First-principles data

PBE+D3(BJ) run on InGaSe3 (space group R3m), sheet, 1 layer finished: average distance from each atom to its closest neighbor = 2.504 Å, z_max − z_min of the atomic positions = 6.527 Å, lattice parameter a = 3.934 Å
RPBE run on Cd2FN (space group R-3m) finished: calculated band gap = 0.00 eV; vs experiment: Cd2FN (alloy, Fm-3m): optical gap 2.48 eV (298 K, UV-vis diffuse reflectance)